Simulation summary

orthorhombic ordered Hf0.5Ti0.5O2(110) surface in Pmc21, no. 26, 3.6 Å film by DFT (PBEsol) → EA 3.69 eV
monoclinic AgIn(100) surface in C2/m, no. 12, 14.3 Å film by r2SCAN meta-GGA → nearest-neighbor distance averaged over all atoms 2.897 Å, film thickness t from the outermost nuclear positions 12.66 Å, minimum interatomic distance 2.844 Å
stishovite (silica) by DFT-LDA → atomic volume 7.7 A^3/atom [experiment: volume 7.77 Å³/atom (diffraction)]
Si2CO6 in C2, B substituting for C, 16.7% B by DFT (PBEsol) → cell parameter a 7.616 Å, b lattice parameter 4.852 Å, cell parameter along the c axis 5.091 Å, average distance from the dopant site to its 4 nearest neighbors 1.452 Å, volumetric strain based on volume per atom 1.228 %
monoclinic Mo3Al8 in C2/m, no. 12, neutral Mo vacancy (12-fold site), 33-atom cell by DFT (PBEsol) → DOS near E_F (about ±0.4 eV) 0.246 states/eV per atom
ilmenite CdSnO3 in R-3 by PBE0@PBE → theoretical direct gap E_g,dir 3.507 eV [experiment: band gap 3.07 eV (ilmenite)]
HfSnS2Se2 in P2/m, sheet, 2 layers by HSE06 hybrid DFT → EA 6.21 eV
4H-tin disulfide in P63mc, no. 186, two-dimensional crystal, 3 layers by HSE06@PBE → theoretical direct gap E_g,dir 2.384 eV [experiment: bulk SnS2 (CdI2 type, P-3m1): smallest direct gap 2.88 eV (single crystal, forbidden direct transitions, optical absorption)]
hexagonal rubidium arsenide(0001) surface, 10.9 Å film by r2SCAN meta-GGA → theoretical direct gap E_g,dir 0.477 eV
monoclinic Cu2InGaW4O16 in C2, no. 5 by DFT (PBEsol) (remark: doubtful) → conduction-band effective mass 1.70 m0
orthorhombic LaYTe6 in Amm2, no. 38, two-dimensional crystal, 1 layer by PET-OMAD-S (machine-learned potential) (remark: doubtful: it includes the strain energy of another functional's geometry) → E_f -0.94 eV per atom
orthorhombic PbSn3O8 in Cmmm, no. 65, neutral O vacancy (site 1 of 3), 24-atom cell by vdW-DF-cx → theoretical widest band gap in the vicinity of the Fermi level 0.568 eV, theoretical energy gap between occupied and unoccupied states 0.568 eV
δ′-dititanium nitride(110) surface, 4.4 Å film by DFT (PBE) → DOS near E_F (about ±0.2 eV) 1.231 states/eV per atom
sulvanite copper niobium sulfide, neutral Nb vacancy, 32-atom cell by DFT (PBE) → net spin magnetic moment per cell 1 Bohr magnetons, highest spin magnetic moment among all atomic sites 0.095 Bohr magnetons
triclinic MgSnZn2O4 in P1, no. 1 by SevenNet-l3i5 (machine-learned potential) → atomic volume 13.8 A^3/atom
Th2CeO6 in Immm, neutral Ce vacancy, 36-atom cell by r2SCAN+D3(BJ)-ATM → net spin magnetic moment per cell 4 Bohr magnetons, highest spin magnetic moment among all atomic sites 0.401 Bohr magnetons
orthorhombic TiVO4(100) surface in Cmmm, no. 65, 9.7 Å film by DFT (PBEsol) → magnetization M 0.17 μB/atom
tetragonal La2Sb(100) surface in I4/mmm, no. 139, 4.7 Å film by DFT (PBEsol) (remark: doubtful: it includes the strain energy of another functional's geometry) → surface energy σ 1.03 J/m2
monoclinic CoNiSi4(001) surface in C2/m, no. 12, 12.9 Å film by DFT (PBEsol) → work function 5.05 eV
δ-AuSn, neutral interstitial B atom, 32-atom cell by optB88-vdW → DOS near E_F (about ±0.4 eV) 0.377 states/eV per atom
rhombohedral NaNCO in R3m, no. 160 by DFT (PBE) → theoretical widest band gap in the vicinity of the Fermi level 4.711 eV, theoretical energy gap between occupied and unoccupied states 4.711 eV
rhombohedral Co3NiGeSi3 in R3, no. 146, neutral Ge vacancy, 32-atom cell by DFT (PBE) → DOS near E_F (about ±0.4 eV) 0.390 states/eV per atom
tetragonal CsMn2P2 in I4/mmm, no. 139, substitutional K impurity at the Cs site, 1 in 5 by DFT (PBE) (remark: doubtful: it includes the strain energy of another functional's geometry) → ΔE_sub 0.23 eV
tetragonal ordered NaBr0.5Cl0.5 in P4/mmm, no. 123 by TPSS → atomic volume 25.0 A^3/atom